Calculated properties

compound & symmetry & case & functional & mean atomic volume [A^3/atom] & measured \\
\hline
ScTe & P63/mmc & +1.5% uniaxial strain along [11-20] & DFT (PBEsol) & 24.5 & unstrained ScTe (P63/mmc): volume 24.71 Å³/atom (293 K, diffraction) \\